Simulation summary

Crystal; Symmetry; Theory; Cell volume per atom [Å³ per atom]; experimental value
cubic antiperovskite Sr₃BiN; -; r²SCAN+rVV10; 28.1; -
monoclinic FeGaO₂Cl₂; #4; r²SCAN+U+rVV10; 19.9; -
NaLaSiSe4; I-4; r²SCAN+rVV10; 26.0; -
tetragonal Ba₃CaTb₈Pd₄O₂₀; #79; HSE06; 13.8; -
trigonal K₂Na₈Ba₂O₇; #164; r²SCAN; 16.7; -
rhombohedral Sr₃YScO₆; #167; r²SCAN; 14.9; -
rhombohedral PbI₂ (lead(II) iodide); #160; r²SCAN+rVV10; 42.1; PbI2 (R-3m): volume 41.84 Å³/atom (diffraction)
TbPtAl2; Cmcm; r²SCAN; 19.1; -
Heusler Ni₂TaGa; -; r²SCAN; 13.0; volume 13.05 Å³/atom (diffraction)
orthorhombic Ti₅Nb₅Ge₆; #38; r²SCAN; 16.3; -
orthorhombic MoMnP; #62; r²SCAN; 12.7; -
YGaGeO5; Pbam; r²SCAN; 11.0; -
Lu2Co; I4/mcm; r²SCAN; 21.5; -
tetragonal InAlSe₂; #140; r²SCAN; 26.0; -
monoclinic Tl₂SnCl₄F₂; #12; r²SCAN+rVV10; 24.1; -
hexagonal Er₂Ni₂I; #194; r²SCAN; 22.5; -